According to optB88-vdW, Rb$_{2}$In$_{2}$(Te$_{4}$O$_{10}$)(TeO$_{3}$)$_{2}$ (P-1, No. 2) has a formation enthalpy of -1.42 eV atom⁻¹. According to r²SCAN0, manganese selenophosphate (MnPSe$_{3}$) (R-3, No. 148) (remark: in its own antiferromagnetic order) has a net spin moment of 0.00 Bohr magnetons per atom. According to LAK, perovskite potassium magnesium trifluoride has a volume per atom of 12.5 Å³/atom. Measurements on it find a volume of 12.67 Å³/atom (diffraction). At the GGA-PBE level, chalcopyrite AGS (remark: the highest of several in any direction) shows an ω$_{LO}$(q → 0) of 365 cm-1. At the vdW-DF2 level, inverse spinel NiFe2O4 (Imma) shows a formation enthalpy of -1.46 eV atom⁻¹. In the lab, NiFe2O4 (Fd-3m) shows a formation enthalpy of -1084 kJ/mol (298 K). At the LAK level, L21 Ru$_{2}$MnGa shows a volume per atom of 13.9 Å³/atom. According to vdW-DF3-opt2, titanium(III) oxide chloride (TiOCl) (Pmmn, No. 59) has a formation enthalpy of -2.54 eV atom⁻¹. Measurements on it find a formation enthalpy of -180 kcal/mol (298 K). According to optB86b-vdW, KSb5S8 (Pc) has a formation enthalpy of -0.46 eV atom⁻¹. At the r²SCAN0 level, forsterite (dimagnesium silicate) (Pnma, No. 62) shows a calculated smallest direct gap of 8.07 eV. When it is measured, the band gap is 8.7 eV (forsterite, 300 K, normal-incidence specular reflectance). According to rVV10, hcp scandium (P6$_{3}$/mmc, No. 194) has a bulk modulus B$_{0}$ of 57 GPa. Measurements on Sc (P63/mmc) find a bulk modulus of 54.6 GPa (hcp). At the HSE level, Pb$_{3}$(B$_{3}$O$_{7}$)(NO$_{3}$) (Pnma, No. 62) shows a calculated bandgap energy of 4.57 eV. According to r²SCANh, cubic Laves phase LuIr$_{2}$ has a formation enthalpy of -0.90 eV atom⁻¹. At the r²SCAN+rVV10 level, antimony telluride iodide (SbTeI) (C2/m, No. 12) shows a lattice parameter along the a axis of 13.865 Å, a unit cell dimension b of 4.250 Å, a lattice parameter c of 9.355 Å and a unit-cell angle β of 129.02 deg. As measured, it has a = 13.698, b = 4.229, c = 9.191 Å (monoclinic, single crystal, single-crystal XRD, on the paper's own axes). According to MS2, brucite magnesium dihydroxide has a C33 of 58.4 GPa, a C44 of 26.7 GPa and a C66 of 60.4 GPa. Experiment gives Mg(OH)2 (P-3m1) a C33 of 46.3 GPa (brucite, trigonal, single crystal, 300 K, Brillouin scattering) and a C44 of 21.7 GPa (brucite, trigonal, single crystal, 300 K, Brillouin scattering). According to AM05, Tl$_{2}$BiP$_{2}$S$_{7}$ (C2/c, No. 15) has a lattice parameter along the a axis of 23.374 Å, a unit cell dimension b of 6.696 Å, a lattice parameter c of 19.198 Å and a unit-cell angle β of 120.02 deg. At the BEEF-vdW level, alpha-diantimony trioxide shows a volume per atom of 20.4 Å³/atom. Measurements on it find a volume of 17.10 Å³/atom (diffraction). At the HSE06+D3 level, BSb (F-43m) shows a lattice parameter along the a axis of 5.166 Å. According to r²SCAN+rVV10, rock-salt ytterbium(II) selenide has a volume per atom of 24.2 Å³/atom. In experiments on it, the volume is 22.67 Å³/atom (diffraction). At the HSE06+D3 level, La4FeSb2S10 (Pbcm) shows a calculated smallest direct gap of 2.01 eV. At the RPBE level, CaSnO3 (Pnma) shows a C33 of 221 GPa, a C44 of 67.5 GPa and a C66 of 82.2 GPa. At the BLYP level, γ′-Ni3Al (Pm-3m) shows a polycrystalline shear modulus G of 71.4 GPa, an effective isotropic Young modulus Y of 186 GPa, a ν (polycrystalline) of 0.305, a C11 of 217 GPa, a C12 of 131 GPa and a C13 of 131 GPa. When it is measured, the shear modulus is 77 GPa (γ', polycrystalline average), the Young's modulus is 203.1 GPa (cubic L12, ceramic, 300 K), the Poisson's ratio is 0.308 (γ', polycrystalline average), the C11 is 224 GPa (single crystal) and the C12 is 148 GPa (γ'). According to r²SCAN, scheelite gadolinium lithium fluoride (remark: in its own antiferromagnetic order) has a net spin moment of 0.00 Bohr magnetons per atom. According to RPBE, BaCuTeF (P4/nmm) has a formation enthalpy of -1.88 eV atom⁻¹. According to LAK, orthorhombic potassium tetrathioantimonate has a volume per atom of 29.3 Å³/atom. In experiments on it, the volume is 29.12 Å³/atom (diffraction). According to r²SCANh, Li2ZrF6 (P-31m) (remark: the highest of several in any direction) has an ω$_{LO}$(q → 0) of 641 cm-1. According to r²SCAN0, lithium triniobate (LiNb$_{3}$O$_{8}$) (P2$_{1}$/c, No. 14) has a calculated bandgap energy of 5.83 eV. Experimentally, it has a band gap of 3.76 eV (powder, diffuse reflectance). According to r²SCAN0, defect chalcopyrite zinc gallium sulfide has a lattice parameter along the a axis of 5.311 Å and a lattice parameter c of 10.356 Å. Experimentally, it has a = 5.274, c = 10.44 Å (defect chalcopyrite, 298 K, structure uncertain). At the r²SCAN level, BaV$_{6}$O$_{11}$ (P6$_{3}$/mmc, No. 194) shows a V spin magnetic moment m$_{s}$ of 1.37 μ_B. According to optB86b-vdW, ferroelectric LN (R3c, No. 161) has a bulk modulus B$_{0}$ of 115 GPa. Experiment gives LiNbO3 (R3c) a bulk modulus of 112 GPa. According to PBE0, alpha-TeO2 (P41212) has an optical permittivity ε$_{opt}$ of 4.54. Measurements on it find an electronic permittivity of 5.38 (alpha, tetragonal paratellurite, single crystal, along c, 300 K, FT-IR reflectance). At the r²SCANh level, CdSc$_{2}$S$_{4}$ thiospinel shows a calculated bandgap energy of 1.97 eV. Measurements on CdSc2S4 (Fd-3m) find an optical gap of 2.3 eV (spinel, optical absorption). At the HSE06+D3 level, Bi$_{4}$O$_{3}$(BO$_{3}$)$_{2}$ (P2$_{1}$/c, No. 14) shows a formation enthalpy of -1.67 eV atom⁻¹.